Computed values

| Crystal | Symmetry | Case | Method | Result | experimental value |
|---|---|---|---|---|---|
| Zr2TiB6 | R-3m, rhombohedral | - | PET-OMAD-S (machine-learned potential) | shear modulus (Hill average) 211.9 GPa; Young's modulus (Hill average) 485.4 GPa; highest zone-centre vibration of the computed cell 809.4 cm⁻¹; energy of mixing from TiB2 and ZrB2 in the P6/mmm structure 33.28 meV/atom; Poisson's ratio (Hill average) 0.145; longitudinal speed of sound in a polycrystal 9.468 km/s | - |
| FeSi-type cobalt monosilicide | - | at 4.5 GPa | PET-OMAD-S (machine-learned potential) | shear modulus (Hill average) 127.5 GPa; Young's modulus (Hill average) 326.2 GPa; elastic constant C11 413.7 GPa; elastic constant C12 162.6 GPa; elastic constant C44 128.8 GPa; Poisson's ratio (Hill average) 0.279 | CoSi (P213) at ambient pressure: C11 = 345.3 GPa (single crystal, 300 K), C12 = 131.3 GPa (single crystal, 300 K), C44 = 115.9 GPa (single crystal, 300 K) |
| graphite (carbon) | P63/mmc, hexagonal | +2.4% biaxial strain in the (0001) plane | rev-vdW-DF2 | shear modulus (Hill average) 120.5 GPa; Young's modulus (Hill average) 275.1 GPa; elastic constant C11 904.9 GPa; elastic constant C12 101.9 GPa; elastic constant C13 -16.96 GPa; elastic constant C33 40.52 GPa | unstrained C (P63/mmc): C33 = 36.5 GPa; unstrained C (graphite, P63/mmc): shear modulus = 9.7 GPa (polycrystal, 298 K, isotropic graphite, extrapolated to zero porosity), Young's modulus = 1000 GPa (single crystal, whisker, tensile along whisker axis), C11 = 1060 GPa (velocity of sound), C12 = 180 GPa (300 K), C13 = 15 GPa (single crystal, 293 K) |
| mercury(II) telluride (HgTe) | F-43m, cubic | at 2 GPa | PBEsol | shear modulus (Hill average) 13.00 GPa; Young's modulus (Hill average) 36.05 GPa; elastic constant C11 61.94 GPa; elastic constant C12 48.05 GPa; elastic constant C44 19.76 GPa; Poisson's ratio (Hill average) 0.386 | HgTe (F-43m) at ambient pressure: shear modulus = 14.7 GPa, Young's modulus = 39.4 GPa (290 K, Hill average from single-crystal stiffnesses), C12 = 41.5 GPa, C44 = 20.4 GPa (single crystal, 290 K), Poisson's ratio = 0.344 (isotropic average of measured elastic constants); HgTe (zincblende, F-43m) at ambient pressure: C11 = 54.8 GPa (290 K) |
| ordered Hf0.25Zr0.75N | Pm-3m, cubic | - | PET-OMAD-S (machine-learned potential) | shear modulus (Hill average) 141.3 GPa; Young's modulus (Hill average) 356.3 GPa; highest zone-centre vibration of the computed cell 513.4 cm⁻¹; energy of mixing from ZrN and HfN in the Fm-3m structure -0.651 meV/atom; Poisson's ratio (Hill average) 0.261; longitudinal speed of sound in a polycrystal 6.954 km/s | - |
| SnCdSe2 | R-3m, rhombohedral | - | PBEsol | shear modulus (Hill average) 24.28 GPa; Young's modulus (Hill average) 64.54 GPa; elastic constant C11 96.59 GPa; elastic constant C12 46.03 GPa; elastic constant C13 49.76 GPa; elastic constant C33 82.54 GPa | - |
| ordered Sc0.5In0.5N | R3m, rhombohedral | - | PET-OMat-S (machine-learned potential) | shear modulus (Hill average) 47.65 GPa; Young's modulus (Hill average) 127.1 GPa; elastic constant C11 211.7 GPa; elastic constant C12 97.02 GPa; elastic constant C13 78.26 GPa; elastic constant C33 214.3 GPa | - |
| hexagonal close-packed rhenium | - | - | PET-OMAD-S (machine-learned potential) | shear modulus (Hill average) 131.1 GPa; Young's modulus (Hill average) 347.5 GPa; elastic constant C11 509.0 GPa; elastic constant C12 254.5 GPa; elastic constant C13 237.8 GPa; elastic constant C33 502.5 GPa | shear modulus = 180.44 GPa (hcp (A3)), Young's modulus = 460 GPa (hcp, 293 K), C11 = 616 GPa (single crystal), C12 = 270 GPa (single crystal, 298 K, adiabatic), C13 = 207.8 GPa (hexagonal, single crystal, 298 K), C33 = 717 GPa (hexagonal, single crystal, 293 K, ultrasonic) |
| ordered Sr0.5Ca0.5O | P4/mmm, tetragonal | - | LDA | shear modulus (Hill average) 72.68 GPa; Young's modulus (Hill average) 180.0 GPa; highest zone-centre vibration of the computed cell 388.5 cm⁻¹; energy of mixing from SrO and CaO in the Fm-3m structure 55.20 meV/atom; Poisson's ratio (Hill average) 0.238; longitudinal speed of sound in a polycrystal 6.866 km/s | - |
| rock-salt MgS | Fm-3m | -1.5% uniaxial strain along [110] | PBEsol | shear modulus (Hill average) 56.21 GPa; Young's modulus (Hill average) 137.0 GPa; energy relative to the unstrained cell 1.708 meV/atom; uniaxial stress, positive in tension -2.079 GPa; Poisson's ratio (Hill average) 0.218 | - |
| O3-NaRhO2 | - | - | PBEsol | shear modulus (Hill average) 69.66 GPa; Young's modulus (Hill average) 177.2 GPa; elastic constant C11 282.0 GPa; elastic constant C12 92.12 GPa; elastic constant C13 74.87 GPa | - |
| FeSi-type rhenium monosilicide | - | - | PET-OMAD-S (machine-learned potential) | shear modulus (Hill average) 95.50 GPa; Young's modulus (Hill average) 253.5 GPa; elastic constant C11 324.7 GPa; elastic constant C12 204.2 GPa; elastic constant C44 130.1 GPa; Poisson's ratio (Hill average) 0.327 | - |